First-principles data

According to revPBE, tetragonal tungsten oxytetrachloride (WOCl4) [I4] has a maximum phonon frequency at Γ with the non-analytical term correction of 1012 cm⁻¹. According to PET-OMATPES (a learned potential that was trained on r2SCAN), at its own relaxed structure and not DFT's, ZrPd [Cmcm] has a formation energy of -0.69 eV atom⁻¹. Measurements on ZrPd (Cm) find a formation enthalpy of -0.6353 eV/atom (high-temperature mixing calorimetry at 1400 K). According to RPBE, orthorhombic tantalum(V) nitride (Ta3N5) [Cmcm] (remark: without LO-TO splitting) has a top zone-centre optical mode of 851 cm⁻¹. When Ta3N5 (orthorhombic Ta3N5, Cmcm) is measured, the highest zone-centre phonon is 910 cm⁻¹ (film, 300 K, Raman spectroscopy). According to r2SCAN+rVV10, La4FeSb2Se10 [Pbcm] has a site-resolved spin magnetic moment of Fe of 3.24 μB.